Computed values

Compound; Space group; System; experiment; Theory; Remark; Magnetic moment [μB/atom]
silver manganese indium sulfide (AgMnInS3); P1; (001)-plane biaxial strain: +1%; -; PBEsol; -; 0.00
intermetallic MnPd2; C2/m; -; -; PBEsol; not the ground state; 1.49
hafnium ruthenium nitride (HfRu3N4); Pm-3m; -; -; PBEsol; -; 0.29
Zr2Nb2CoIrSi4; C222; -; -; r2SCAN; -; 0.25
CaMnF6; R-3; -4.5% uniaxial strain along [0001]; -; HISS; -; 0.38
double perovskite Ba2ErSbO6; -; -; -; WC; -; 0.30
cobalt bismuth oxide (CoBi2O6); P-31m; ε = +2.4% along [0001], all other strain components zero; -; HSE06; -; 0.33
intermetallic Ti3Rh2Ag; P4/mmm; -; -; r2SCAN+SOC; -; 0.33
strontium iron silver oxide (Sr2FeAgO6); R-3; -; -; rev-vdW-DF2; -; 0.35
full-Heusler Co2FeAl; -; under uniaxial strain of -2.4% in the [001] direction; unstrained Co2FeAl (Fm-3m): saturation moment per atom 1.317 μB; LDA; -; 1.18
intermetallic FePtNi; I4mm; (110)-plane biaxial strain: +0.8%; -; SCAN; -; 1.39
orthorhombic CuGeO3; Pmma; -1% biaxial strain in the (001) plane; -; rVV10; not the ground state; 0.20
molybdenum ruthenium iridium oxide (MoRuIrO6); P3m1; -; -; revTPSS; -; 0.21
Gd2B; R-3m; -; -; PBEsol; -; 5.12
V3GeS8; Immm; -; -; PBEsol; -; 0.12
rubidium niobium manganese fluoride (Rb2NbMnF6); Fm-3m; -; -; SCAN+rVV10; doubtful: a reported test of magnetic order or of stability may not show what is said of it; 0.20
barium vanadium oxide (Ba2V3O9); P2_1; (001)-plane biaxial strain: -0.5%; -; r2SCAN+rVV10; -; 0.07
MnFe2In; Fm-3m; -; -; r2SCAN; not the ground state; 2.15
nickel zirconium oxide (NiZrO3); R-3; -; -; PBEsol+U; -; 0.40
TiCrSi3C5; P3m1; -; -; HSEsol; -; 0.20
MnCo3; Pm-3m; -; Co0.75Mn0.25 (alloy, Fm-3m): saturation moment per atom 0.5 μB (magnetisation); r2SCAN; -; 2.25
CdCoS2; P-4m2; -; -; HSE06; not the ground state; 0.75
nickel germanide (Ni7Ge); Fm-3m; (001)-plane biaxial strain: +3.6%; -; r2SCAN+rVV10; -; 0.47
intermetallic Mn2CoSn; F-43m; under biaxial strain of +2% in the (111) plane, other dimensions fixed; unstrained Mn2CoSn (F-43m): saturation moment per atom 0.745 μB (polycrystal, 5 K, SQUID); SCAN; doubtful: the run may have ended in a false, metastable or unconverged electronic or spin state; 2.25
nickel tungsten oxide (NiWO4); P2/c; under biaxial strain of +2% in the (001) plane, other dimensions fixed; -; HSE06; not the ground state; 0.33
MnFePtGa; F-43m; -; -; TM; -; 1.04
ordered Zr0.5Ti0.5F3; Fm-3m; -; -; vdW-DF-C09; not the ground state; 0.25
full-Heusler MnCo2Ge; -; under 10 GPa pressure; MnCo2Ge (Fm-3m) at ambient pressure: saturation moment per atom 1.27 μB (magnetisation measurement); r2SCAN; -; 1.25
TaFe4Pd; F-43m; -; -; WC; -; 1.18
copper aluminum gallium oxide (CuAlGaO4); Imma; -; -; r2SCAN; -; 0.14
calcium molybdenum oxide (CaMo2O4); I4_1/amd; ε = +3.6% along [100], all other strain components zero; -; SOGGA11; -; 0.00
Ni2PdIn; P4/mmm; on the lattice of Ni2AuIn; -; HSE12s; -; 0.46